DFT results

- CmO2 (space group Fm-3m): PBEsol+U largest spin moment on one atom 6.516 μB
- Li2SnF6 (space group P-31m, trigonal), keeping the Li2PbF6 lattice: DFT (PBEsol) theoretical band gap 5.01 eV
- Rb2CdPbTe4 (space group I-42m, tetragonal): BLYP+D3 (remark: without LO-TO splitting) highest zone-center phonon 159 cm-1
- C4H4AlI3N2 (space group P-1, triclinic): PET-MAD-S 1.6+D3(BJ) (machine-learned potential) (remark: without LO-TO splitting) highest zone-center phonon 3181 cm-1
- In4PbGe3Te4 (space group Pm, monoclinic), +0.75% biaxial strain parallel to (001): DFT-LDA theoretical band gap 0.00 eV
- Pt5CdSi (space group P4/mmm, tetragonal): r²SCAN+SOC formation energy -0.44 eV/atom
- PtNb2Se6 (space group C2/m, monoclinic), +1.6% biaxial strain parallel to (010): DFT-LDA density of states within about 0.2 eV of the Fermi level 0.207 states/eV per atom
- MgSn2Cl6 (space group C2/m): r²SCAN+rVV10 formation energy -1.52 eV/atom
- NbRu4Al3 (space group Cmmm, orthorhombic), +1.6% biaxial strain parallel to (100): rMS-RPBEl theoretical band gap 0.00 eV
- BeHg3SeTe3 (space group Amm2), at 3 GPa: MS2 median energy of the optical transitions 3.407 eV
- Fe5Ir (space group Cmmm, orthorhombic): PET-OMat-S (machine-learned potential) volume 12.4 Å³/atom
- HfZrGe2As2 (space group P4mm, tetragonal): hybrid DFT (HSE06) density of states within about 0.2 eV of the Fermi level 0.267 states/eV per atom
- MgLa2FeO6 (space group C2/m, monoclinic), P = 2 GPa: DFT (r2SCAN) magnetic moment 0.20 μB/atom
- KCdCO3Cl (space group P-6m2, hexagonal): SevenNet-l3i5+D3(BJ) (machine-learned potential) lowest optical phonon at the zone centre (negative if imaginary) -176.9 cm⁻¹
- Sr2IrPt3In4 (space group P-4m2, tetragonal), P = 3 GPa: DFT (r2SCAN) density of states within about 0.2 eV of the Fermi level 0.452 states/eV per atom
- CF5NS2 (space group P-1), -1% biaxial strain in the (100) plane: r²SCAN+D3(BJ) volume 14.1 Å³/atom [experimental value: unstrained CF5NS2 (P-1): volume 15.72 Å³/atom (diffraction)]
- Bi2O5 (space group C2/c, monoclinic): MACE-MPA-0 (machine-learned potential) shear modulus (Hill average) 34.84 GPa, Young's modulus (Hill average) 89.88 GPa, Poisson's ratio (Hill average) 0.290, longitudinal speed of sound in a polycrystal 3.788 km/s, transverse speed of sound in a polycrystal 2.061 km/s, elastic Debye temperature 281.4 K
- Pd6Cu2B (space group Fm-3m), +1% biaxial strain in the (001) plane: DFT (PBEsol) volume 13.6 Å³/atom
- Sc2InS (space group R-3m): AM05 density of states within about 0.2 eV of the Fermi level 0.497 states/eV per atom, mean Fermi velocity 4.020 10⁵ m/s
- Hf4Ir3Au (space group Pm, monoclinic): DFT (PBEsol) formation energy -0.81 eV/atom
- AlIn2N3 (space group Cmc21): HSEsol theoretical smallest direct gap 2.036 eV
- Ca2CdH6 (space group I4/mmm, tetragonal): MS2 volume 11.4 Å³/atom
- RbAsS3 (space group Immm, orthorhombic): mBEEF (remark: doubtful: it includes the strain energy of another functional's geometry) formation energy -0.63 eV/atom
- LiLuNiSi (space group F-43m, cubic): B3LYP theoretical band gap 1.32 eV
- MnFe3 (space group Pmma, orthorhombic): PBEsol+DMFT largest lasting moment of a d shell in the paramagnet 1.627 μB, largest instantaneous moment of a d shell 2.467 μB
- YZnPb (space group P63/mmc, hexagonal), (11-20) plane strained biaxially by -2.25%, remaining dimensions unchanged: r²SCAN+rVV10+SOC density of states within about 0.4 eV of the Fermi level 0.166 states/eV per atom, energy relative to the unstrained cell 12.49 meV/atom, mean in-plane stress, positive in tension -3.988 GPa
- C6H3I3 (space group P212121, orthorhombic), P = 4.5 GPa: mTASK theoretical smallest direct gap 3.605 eV
- C4H8N2S3 (space group P21), at 3 GPa: HSE06+D3 volume 9.8 Å³/atom
- Cu5Sn (space group Cmmm, orthorhombic), P = 8 GPa: DFT (r2SCAN) longest distance from Sn to its first shell of neighbours 2.657 Å, change in volume -5.006 %
- CuLi8 (space group I4/mmm, tetragonal): DFT-LDA (remark: doubtful: it includes the strain energy of another functional's geometry) formation energy 0.03 eV/atom
- Sc4Bi3S (space group Cmmm, orthorhombic): r²SCAN+D3(BJ) volume 24.2 Å³/atom
- Ti3Ni4 (space group I4/mmm, tetragonal), keeping the Ti3Pd4 lattice: hybrid DFT (HSE06) density of states within about 0.2 eV of the Fermi level 0.460 states/eV per atom